YbFe2Al10 (Cmcm): calculated and measured properties

Band gap. Calculations give 0.00 eV with r²SCAN. Experiment gives 0 eV (a metal, no gap).